Calculated properties

| crystal | symmetry | case | method | remark | result | experiment |
|---|---|---|---|---|---|---|
| orthorhombic barium zirconium titanium oxide (Ba3ZrTi2O9) | Cmm2 | at 10 GPa | PW91 | - | volume 13.1 Å³ per atom | - |
| orthorhombic CdZnSiO4 | Imma | - | HSE06@PBE | - | calculated minimum vertical band gap 2.760 eV | - |
| orthorhombic lead titanium hafnium oxide (Pb2TiHfO6) | Pmm2 | -1% biaxial strain in the (001) plane | PET-OMat-S (machine-learned potential) | - | energy relative to the unstrained structure 1.375 meV per atom; half-trace of the in-plane stress tensor (compression negative) -1.504 GPa | - |
| hexagonal TaNbCo4 intermetallic | P-6m2 | no spin | DFT (PBEsol) | doubtful: it includes the strain energy of another functional's geometry | total energy with respect to the ferromagnetically initialised solution -0.34 meV per Co atom | - |
| Mn2FeNi9 | P4/mmm | - | MEAM (force field) | - | lowest ω_opt(Γ) (< 0 if imaginary) 101.0 cm^-1 | - |
| monoclinic hafnium zirconium nitride (Hf3Zr2N5) | C2/m | +4.5% biaxial strain in the (001) plane | SevenNet-l3i5 (machine-learned potential) | - | energy relative to the unstrained structure 62.65 meV per atom; half-trace of the in-plane stress tensor (compression negative) 17.36 GPa | - |
| AlAsO4 | I-4 | -0.8% biaxial strain in the (001) plane | DFT (PBE) | - | energy relative to the unstrained structure 0.224 meV per atom; half-trace of the in-plane stress tensor (compression negative) -0.267 GPa | - |
| rock-salt SnSe | Fm-3m | -0.8% biaxial strain in the (001) plane | SevenNet-l3i5 (machine-learned potential) | - | volume 27.5 Å³ per atom | unstrained SnSe (Fm-3m): volume 27.27 Å³/atom (diffraction) |
| γ-MoC | P-6m2 | -0.5% uniaxial strain along [0001] | DFT (PBE) | without LO-TO splitting | ω_max(Γ) 595 cm^-1 | - |
| Heusler TiCo2Sn | - | - | DFT (r2SCAN) | - | volume 13.9 Å³ per atom | volume 14.02 Å³/atom (diffraction) |
| triclinic yttrium nickel iodide (Y6NiI10) | P-1 | -0.75% uniaxial strain along [001] | PET-OMat-S (machine-learned potential) | - | volume 38.3 Å³ per atom | unstrained Y6NiI10 (P-1): volume 36.06 Å³/atom (293 K, diffraction) |
| monoclinic Sn2GeSiO8 | P2/m | +1.5% biaxial strain in the (001) plane | DFT (PBE) | - | reciprocal of the direction-averaged inverse hole effective mass 1.560 m0 | - |